Calculated properties

Th(PO4)Br [P21/c] by r2SCAN+rVV10 → V/N 16 Å3/atom
YNb3N4 [R-3m] by r2SCAN → V/N 11 Å3/atom
YPtAs [P63mc] by PBEsol → V/N 20 Å3/atom
KBaBiSnTe5 [Cmc21] by r2SCAN+rVV10 → V/N 37 Å3/atom
V2CrP3 [P6322] by PBEsol → V/N 12 Å3/atom
RuP4 [C2/c] by r2SCAN → V/N 16 Å3/atom [experimental value: RuP4 (P-1): volume = 15.44 Å³/atom (diffraction)]
HgAuSF [P21/c] by r2SCAN+D4 → V/N 21 Å3/atom
CsAgMgSe2 [I-4m2] by HSEsol → V/N 28 Å3/atom
BaMnF4 [Cmc21] by r2SCAN+U+rVV10 → V/N 16 Å3/atom [experimental value: volume = 16.13 Å³/atom (296 K, diffraction)]
NaLa3SnS3 [Pm-3m] by r2SCAN+rVV10 → V/N 28 Å3/atom
ZrTaSe4 [P2/m] by r2SCAN+rVV10 → V/N 24 Å3/atom
Co5InGa4 [R-3m] by r2SCAN → V/N 12 Å3/atom
TaReTe4 [Pmmn] by r2SCAN+rVV10 → V/N 26 Å3/atom
Tl3TmTe6 [C2/m] by r2SCAN+rVV10 → V/N 34 Å3/atom
Fr9Mn2O2F9 [I4/mmm] by r2SCAN+U → V/N 25 Å3/atom
TlBi2O6 [P-31m] by r2SCAN → V/N 15 Å3/atom
Ge3B2O9 [C2] by PBE → V/N 16 Å3/atom
K2Li3InS4 [P42/mcm] by PBE → V/N 23 Å3/atom
MnBrCl [Pmn21] by r2SCAN+U+rVV10 → V/N 24 Å3/atom
CsCaCl3 [Pm-3m] by r2SCAN → V/N 32 Å3/atom
ZnMnTi2O6 [R3] by r2SCAN+U → V/N 11 Å3/atom
KFe2S4 [I4/m] by r2SCAN → V/N 24 Å3/atom
PdICl [Pc] by r2SCAN+rVV10 → V/N 27 Å3/atom
Cs2K2OI2 [I4/mmm] by r2SCAN+rVV10 → V/N 39 Å3/atom